With PBE, we obtain for LaAuAs (space group P-3m1) a net magnetization of 0.00 μ_B/atom. With r²SCAN+rVV10, we obtain for palladium tetrafluoride (space group I4₁md) a volumetric mass density of 4.96 g cm⁻³ and an atomization energy per atom of 2.99 eV/atom. Calculations on alpha-uranium trioxide (space group P3̄m1) with r²SCAN+U yield a volumetric mass density of 9.26 g cm⁻³. Measurements on UO3 (P-3m1) find a density of 8.3 g/cm³ (α, hexagonal). With PBE, we obtain for HgRb₂Te₂ (space group Ibam) a cell volume per atom of 43.8 Å³ per atom. With r2SCAN, we obtain for Ni2PtAl3 (space group P-3m1) a bulk modulus B of 184 GPa. Calculations on D03 tricopper antimonide with r2SCAN yield a cell volume per atom of 14.7 Å³ per atom. Calculations on tantalum digermanide (space group I4/mmm) with r2SCAN yield a volumetric mass density of 11.22 g cm⁻³, an atomization energy per atom of 5.38 eV/atom and a DOS at EF of 0.252 per eV per atom. As measured, TaGe2 (CrSi2 type, P6222) has a density of 11.28 g/cm³ (pycnometric). Calculations on YbLu2Te4 (space group C2/m) with r²SCAN+rVV10 yield a cell volume per atom of 32.3 Å³ per atom. With r2SCAN, we obtain for OsRb₂SbO₆ (space group Fm3̄m) a volumetric mass density of 7.55 g cm⁻³, an atomization energy per atom of 4.31 eV/atom and a DOS at EF of 0.054 per eV per atom. Calculations on Ga₃Ni₅ (space group Cmmm) with PBE yield an elastic shear modulus of 64 GPa and a Young's modulus E of 169 GPa. Calculations on NaHSO₄·H₂O (space group Cc) with PBE yield a cell volume per atom of 11.4 Å³ per atom. Measurements on it find a volume of 10.83 Å³/atom (diffraction). Calculations on CoMgBO₄ (space group Imma) with r²SCAN+U yield a cell volume per atom of 7.8 Å³ per atom. Calculations on monoclinic germanium phosphide with GLLB-SC yield a theoretical energy gap at the GLLB-SC level of 0.99 eV. In the lab, it shows a band gap of 0.9 eV. With r²SCAN+U, we obtain for Cr₃O₅ (space group C2/c) a cell volume per atom of 9.9 Å³ per atom. With r2SCAN, we obtain for FeMn₄Sb₅ (space group C2/c) a volumetric mass density of 6.98 g cm⁻³, an E_hull (compound itself excluded from the hull) of 35 meV atom⁻¹, an atomization energy per atom of 3.18 eV/atom and a DOS at EF of 0.42 per eV per atom. With PBE linear response, mean field, we obtain for chromium antimony trisulfide (space group Pnma) (transition: Curie) a MFA Curie temperature from linear-response Jij of 172 K. Calculations on La2Cu2Sb3As (space group I4mm) with r²SCAN+rVV10 yield a net magnetization of 0.00 μ_B/atom. With HSE06, we obtain for potassium digermanate (space group R3) a theoretical band gap Eg of 4.72 eV. With PBE, we obtain for LiThZn2Si2 (space group P-3m1) a volumetric mass density of 6.59 g cm⁻³, an E_hull (compound itself excluded from the hull) of 4 meV atom⁻¹, an atomization energy per atom of 3.61 eV/atom and a DOS at EF of 0.39 per eV per atom. Calculations on barium fluoride (space group P6₃/mmc) with PBE yield a cell volume per atom of 17.7 Å³ per atom. As measured, BaF2 (Fm-3m) has a volume of 19.86 Å³/atom (diffraction). Calculations on inverse spinel copper ferrite (space group Imma) with r2SCAN yield an enthalpy of formation of -1.40 eV/atom. Measurements on CuFe2O4 (phase not stated) find a formation enthalpy of -231.35 kcal/mol (298 K). With r²SCAN+rVV10, we obtain for TaCl4 (space group C2/m) an enthalpy of formation of -1.63 eV/atom. In experiments on TaCl4 (C2/m), the formation enthalpy is -705 kJ/mol (monoclinic, 298 K). Calculations on Fe₂Sr₃O₅Br₂ (space group I4/mmm) with r²SCAN+U+rVV10 yield a maximum atomic magnetic moment μ_max of 3.75 μB, a magnetization of 0.00 T and a FM stabilisation energy against the most favourable competing order of -299 meV per magnetic atom. When it is measured, the ordered moment is 4.07 μB (for Fe, 2 K, neutron powder diffraction). Calculations on rubidium tetrafluoroaurate (space group C2/m) with r2SCAN yield an ε∞ (r2SCAN) of 2.17.